DFT results

Within BLYP, Rb3BrI2 (P-3m1) is found to have a theoretical smallest direct gap of 3.654 eV.
Within PET-OMat-S (machine-learned potential), Cs2MnI5Br (I4mm) (remark: without LO-TO splitting) is found to have a top optical phonon of 230 cm-1.
Within rVV10, SnPt3S8 (C2/m) is found to have a volume of 20.3 Å³/atom.
NaAlS2 (R-3m) was studied in PBEsol, where its mean electronic relative permittivity equals 5.327, its long-wavelength refractive index (mean over directions) equals 2.308 and its birefringence (extraordinary less ordinary index) equals -0.253.
Within LDA, KBa2BiO5 (Immm) is found to have a theoretical band gap of 1.77 eV.
sodium hexafluorotantalate (P42/mcm) was studied in r²SCAN (remark: without LO-TO splitting), where its top optical phonon equals 691 cm-1.
V3Pt5 (Amm2) was studied in PBEsol+DMFT, where its theoretical band gap equals 0.00 eV.
Within revTPSS, NbRu2RhAl2 (P4mm) is found to have an energy of formation of -0.63 eV/atom.
Experimentally, AuIn (phase not stated) has a band gap of 0 eV (a metal, no gap). AuIn (I41/amd) was studied in MS0, where its theoretical band gap equals 0.00 eV.
Within r²SCAN, Zn3TeS2 (I212121) ((001) in-plane biaxial strain of +3%, no out-of-plane cell relaxation) is found to have a lowest optical phonon at the zone centre (negative if imaginary) of 52.10 cm⁻¹, a mean electronic relative permittivity of 8.459 and a long-wavelength refractive index (mean over directions) of 2.909.
Experiment gives unstrained ScCuO2 (3-layer polytype, R-3m) an optical gap of 3.88 eV (powder, UV-vis absorption spectra). Within r²SCAN0, delafossite ScCuO2 (R-3m) (+1.5% biaxial strain in the (11-20) plane) is found to have a theoretical smallest direct gap of 4.710 eV, an energy relative to the unstrained cell of 6.246 meV/atom and a mean in-plane stress, positive in tension of 5.200 GPa.
Within PBEsol, CsClF6 (R-3) (biaxial ε_∥ = -0.8%, (0001) plane) (remark: without LO-TO splitting) is found to have a top optical phonon of 587 cm-1.
SrSeS (Cmcm) was studied in rev-vdW-DF2, where its volume equals 26.8 Å³/atom.
Within MACE-MPA-0 (machine-learned potential), InB3P4 (Cm) is found to have a shear modulus (Hill average) of 52.64 GPa, a Young's modulus (Hill average) of 137.6 GPa, a Poisson's ratio (Hill average) of 0.307, a Vickers hardness (empirical estimate) of 7.948 GPa, a longitudinal speed of sound in a polycrystal of 6.966 km/s and a transverse speed of sound in a polycrystal of 3.678 km/s.
Experimentally, unstrained BN (cubic, F-43m) has a thermal conductivity of 6 W/(cm K) (polycrystal). Experimentally, unstrained BN (hexagonal) has a thermal conductivity of 3.9 W/(cm K) (polycrystal, in the basal plane, 298 K, compression-annealed pyrolytic, 2.18 g/cm3, 2 deg mosaic spread, steady-state heat flow). rhombohedral boron nitride (+2% [11-20] uniaxial strain) was studied in r²SCAN+rVV10, where its lowest optical phonon at the zone centre (negative if imaginary) equals 764.3 cm⁻¹, its mean lattice thermal conductivity at 300 K equals 355.7 W/(m K), its lattice thermal conductivity across the c axis at 300 K equals 527.2 W/(m K) and its mean lattice thermal conductivity at 300 K with a single isotope of each element equals 416.5 W/(m K).
When ZnTe (P63mc) is measured, the band gap is 2.3 eV (nanostructure, micro-photoluminescence of single nanowires at room temperature). Within HSE06, wurtzite zinc telluride (P63mc) (+1.5% [11-20] uniaxial strain) is found to have a theoretical band gap of 2.19 eV.